Measurements on unstrained PdSe (P42/m) find a density of 7.8 g/cm³.
Task: estimate the DFT (r2SCAN) result for palladium(II) selenide (PdSe) [P6_3/mmc, No. 194] (-1% [0001] uniaxial strain).
Answer: unit-cell edge length a 3.848 Å, cell length c 5.733 Å, density ρ 8.374 g/cm3, mean NN distance 2.644 Å, shortest Pd–X distance (X in the first shell) 2.644 Å and maximum first-shell Pd–neighbour separation r_max 2.867 Å

Q: What does DFT (r2SCAN) give for AgRb5Te3 [P-62m, No. 189] (external pressure of 1 GPa)?
A: The unit-cell edge length a is 9.600 Å, the cell length c is 5.034 Å, the density ρ is 3.794 g/cm3, the mean NN distance is 3.212 Å, the shortest Te–X distance (X in the first shell) is 2.782 Å and the maximum first-shell Te–neighbour separation r_max is 2.782 Å.

Task: estimate the PBE+D3(BJ) result for CdSbSnI [Pmmn, No. 59] (external pressure of 2 GPa).
Answer: unit-cell edge length a 4.185 Å, b-axis length 4.226 Å, cell length c 12.87 Å, density ρ 7.000 g/cm3, mean NN distance 3.032 Å and shortest Sn–X distance (X in the first shell) 3.068 Å

Task: estimate the DFT-LDA result for Ti3NbC4 [R-3m, No. 166] (under biaxial strain of +2% in the (0001) plane).
Answer: unit-cell edge length a 3.114 Å, cell length c 29.42 Å, density ρ 5.740 g/cm3, mean NN distance 2.169 Å, shortest Ti–X distance (X in the first shell) 2.155 Å and maximum first-shell Ti–neighbour separation r_max 2.180 Å

Task: estimate the PBE+U result for double perovskite FeCrLa2O6 [P2_1/c, No. 14].
Answer: unit-cell edge length a 5.577 Å, b-axis length 5.631 Å, cell length c 9.675 Å and cell angle beta (conventional cell) 125.2 °

Q: What does DFT (PBE) give for GaIn5P2Sb4 [Cm, No. 8]?
A: The unit-cell edge length a is 23.32 Å, the b-axis length is 4.484 Å, the cell length c is 7.768 Å, the density ρ is 5.172 g/cm3, the mean NN distance is 2.660 Å and the cell angle beta (conventional cell) is 109.4 °.

Task: estimate the r²SCAN+D3(BJ) result for ZrSn2S6 [C2/m] (-2.25% biaxial strain in the (001) plane).
Answer: unit-cell edge length a 18.70 Å, b-axis length 3.575 Å, cell length c 6.012 Å, density ρ 4.305 g/cm3, mean NN distance 2.540 Å and shortest S–X distance (X in the first shell) 2.536 Å

Q: What does DFT (PBE) give for PdPt3Fe4 [Cmmm, No. 65]?
A: The unit-cell edge length a is 5.446 Å, the b-axis length is 10.88 Å, the cell length c is 3.765 Å, the density ρ is 13.62 g/cm3, the mean NN distance is 2.691 Å and the shortest Pd–X distance (X in the first shell) is 2.697 Å.

Q: What does DFT (PBE) give for Pt2TlS3 [P-3m1] (+0.75% biaxial strain in the (0001) plane)?
A: The unit-cell edge length a is 7.256 Å, the cell length c is 6.174 Å, the density ρ is 8.148 g/cm3, the mean NN distance is 2.492 Å, the shortest S–X distance (X in the first shell) is 2.363 Å and the maximum first-shell S–neighbour separation r_max is 2.425 Å.

Q: What does DFT (PBE) give for CuMg2GeO4 [Cm, No. 8]?
A: The unit-cell edge length a is 4.298 Å, the b-axis length is 4.198 Å, the cell length c is 9.687 Å, the density ρ is 4.837 g/cm3, the mean NN distance is 2.029 Å and the cell angle beta (conventional cell) is 102.3 °.

Task: estimate the DFT (PBE) result for CuPt-ordered Ga2AsSb [R3m] (-3% uniaxial strain along [1-100]).
Answer: unit-cell edge length a 4.152 Å, cell length c 20.85 Å, density ρ 5.274 g/cm3, mean NN distance 2.526 Å, shortest Ga–X distance (X in the first shell) 2.486 Å and maximum first-shell Ga–neighbour separation r_max 2.688 Å

Q: What does DFT (PBEsol) give for ordered Hf0.2Zr0.4Ti0.4N [R3m, No. 160] (under biaxial strain of +2.4% in the (0001) plane)?
A: The unit-cell edge length a is 3.198 Å, the cell length c is 37.40 Å, the density ρ is 7.918 g/cm3, the mean NN distance is 2.215 Å, the shortest Ti–X distance (X in the first shell) is 2.154 Å and the maximum first-shell Ti–neighbour separation r_max is 2.218 Å.

In the lab, unstrained NaS (β, Li2O2 type, P63/mmc) shows a = 4.494, c = 10.228 Å (X-ray diffraction) and a density of 2.05 g/cm³.
Q: What does DFT (PBEsol) give for beta-NaS [P63/mmc] (-3% biaxial strain in the (11-20) plane)?
A: The unit-cell edge length a is 4.380 Å, the cell length c is 9.736 Å, the density ρ is 2.206 g/cm3, the mean NN distance is 2.485 Å, the shortest S–X distance (X in the first shell) is 2.154 Å and the maximum first-shell S–neighbour separation r_max is 2.154 Å.

Task: estimate the DFT (PBEsol) result for Ta5CB4 [R-3m, No. 166] (external pressure of 3 GPa).
Answer: unit-cell edge length a 3.192 Å, cell length c 39.30 Å, density ρ 13.79 g/cm3, mean NN distance 2.259 Å and average nearest-neighbor distance at the 6-coordinate B site 2.266 Å

Task: estimate the DFT (PBE) result for ordered Hf0.375Ti0.625Si [Pm, No. 6].
Answer: unit-cell edge length a 6.699 Å, b-axis length 3.704 Å, cell length c 10.20 Å, density ρ 6.560 g/cm3, mean NN distance 2.520 Å and cell angle beta (conventional cell) 90.30 °

Task: estimate the r²SCAN+D3(BJ) result for ordered Hf0.25Zr0.5Ti0.25Se2 [P2/m, No. 10] (under biaxial strain of -0.5% in the (100) plane).
Answer: unit-cell edge length a 6.149 Å, b-axis length 3.703 Å, cell length c 12.81 Å, density ρ 5.922 g/cm3, mean NN distance 2.622 Å and shortest Zr–X distance (X in the first shell) 2.656 Å

In the lab, unstrained LaRu3Si2 (P6/mmm) shows a = 5.676, c = 3.558 Å (powder XRD at room temperature).
Q: What does DFT (PBE) give for LaRu3Si2 [P6/mmm] (-1.5% uniaxial strain along [0001])?
A: The unit-cell edge length a is 5.731 Å, the cell length c is 3.555 Å, the density ρ is 8.181 g/cm3, the mean NN distance is 2.575 Å, the shortest Si–X distance (X in the first shell) is 2.429 Å and the maximum first-shell Si–neighbour separation r_max is 2.429 Å.

Q: What does r²SCAN+D3(BJ) give for ordered W0.5Mo0.5SSe [Pm, No. 6] (under biaxial strain of -1.5% in the (001) plane)?
A: The unit-cell edge length a is 5.524 Å, the b-axis length is 3.188 Å, the cell length c is 6.644 Å, the density ρ is 7.412 g/cm3, the mean NN distance is 2.434 Å and the shortest W–X distance (X in the first shell) is 2.391 Å.

Task: estimate the DFT (PBEsol) result for ordered PbCdS1.75Se0.25 [Cm, No. 8].
Answer: unit-cell edge length a 16.77 Å, b-axis length 8.758 Å, cell length c 6.162 Å, density ρ 5.803 g/cm3, mean NN distance 2.617 Å and cell angle beta (conventional cell) 90.17 °

Task: estimate the DFT (PBEsol) result for HfMoC2O8 [I-4m2] (at 1.5 GPa).
Answer: unit-cell edge length a 6.371 Å, cell length c 5.326 Å, density ρ 6.552 g/cm3, mean NN distance 1.505 Å and average nearest-neighbor distance at the 8-coordinate Mo site 2.106 Å

Q: What does DFT (PBEsol) give for MgCeRu2O6 [R32] (at 2 GPa)?
A: The unit-cell edge length a is 5.485 Å, the cell length c is 12.48 Å, the density ρ is 7.086 g/cm3, the mean NN distance is 2.017 Å and the average nearest-neighbor distance at the 3-coordinate Mg site is 2.021 Å.

Q: What does DFT (r2SCAN) give for Al2InBN4 [P3m1, No. 156]?
A: The unit-cell edge length a is 3.101 Å, the cell length c is 10.14 Å, the density ρ is 4.635 g/cm3 and the mean NN distance is 1.796 Å.

Q: What does PBE+D3(BJ) give for ordered WS1.75Se0.25 [P3m1, No. 156] (+2.4% [1-100] uniaxial strain)?
A: The unit-cell edge length a is 3.221 Å, the cell length c is 24.33 Å, the density ρ is 8.003 g/cm3, the mean NN distance is 2.419 Å, the shortest Se–X distance (X in the first shell) is 2.521 Å and the maximum first-shell Se–neighbour separation r_max is 2.539 Å.

Q: What does DFT (PBE) give for InAgOS [P3m1, No. 156] (external pressure of 1 GPa)?
A: The unit-cell edge length a is 3.754 Å, the cell length c is 6.518 Å, the density ρ is 5.652 g/cm3, the mean NN distance is 2.327 Å, the shortest O–X distance (X in the first shell) is 2.224 Å and the maximum first-shell O–neighbour separation r_max is 2.426 Å.